1. Au2Sc (I4/mmm): r²SCAN volume-normalised absorption cross-section of a small spherical particle in water over 400–700 nm 15 μm²/μm³, volume-normalised absorption cross-section of a small spherical particle in water over 700–1350 nm 6.6 μm²/μm³
2. rock-salt MgTe: HSE06 calculated min. direct gap 3.10 eV, calculated band gap with SOC 0.78 eV, calculated spin-orbit-corrected direct band-gap energy 2.84 eV [expt.: MgTe (F-43m): band gap 3.6 eV; MgTe (phase not stated): band gap 3.49 eV]
3. Tl3CeBi3S8 (R-3m): r2SCAN shifted to the HSE06 gap with spin–orbit coupling ordinary refractive index at 589 nm 4.01, index of refraction for c-polarized light (589 nm) 4.00
4. SrPt2Al3 (C2/m): r²SCAN modulus of rigidity 44.4 GPa, elastic modulus (E) 117 GPa, Poisson ratio (ν) 0.31, D_calc 8.10 g/cc, bulk modulus (K) 104 GPa, elastic anisotropy index Aᵁ 0.34